## Sillén-type BaBiO₂Br
r2SCAN+rVV10 results
formation energy: -2.19 eV per atom

## Ti₆Ge₅ (Ibam)
r2SCAN results
density: 6.19 g/cm³
energy above competing phases: 15 meV/atom
cohesive energy: 5.03 eV/atom
states at Fermi level: 0.85 per eV per atom

## PbGeS2 (P21)
r2SCAN+rVV10 results
formation energy: -0.48 eV per atom

## WMoO₆ (Pmn2₁)
r2SCAN+rVV10 results
density: 6.35 g/cm³
energy above competing phases: 49 meV/atom
cohesive energy: 6.10 eV/atom

## NaZnAsO4 (P63)
a hybrid's calculation of manganese's light (HSE06 ΔSCF on r2SCAN+U's structure, scaled to measurement) results
energy of Mn²⁺'s emission: 2.17 eV

## Pd3Rh/Ir(111) at +2% strain, 50 °C
VASP (RPBE) results
d-band centre: -1.99 eV
lowest exchange energy with the second layer: 0.09 eV
CO adsorption energy: -1.67 eV
M-CO stretch of atop CO: 478 cm⁻¹
C-O stretch of atop CO: 2021 cm⁻¹

## LaInS₃ (Pnma)
r2SCAN results
shear modulus: 39 GPa
Young's modulus: 101 GPa

## Ac₂O₂Te (I4/mmm), (103) face
r2SCAN+rVV10 results
ionization potential: 3.65 eV

## monoclinic LaBO₃, (001) face
r2SCAN+rVV10 results
surface energy: 0.84 J/m²

## BaYCuTe₃ (Cmcm)
r2SCAN+rVV10 results
volume: 30.9 Å³ per atom
expt.: volume = 30.44 Å³/atom (diffraction)

## Rb₃ZnH₅ (I4/mcm)
r2SCAN results
formation energy: -0.31 eV per atom

## ErNi₂P₂ (I4/mmm)
r2SCAN results
formation energy: -1.09 eV per atom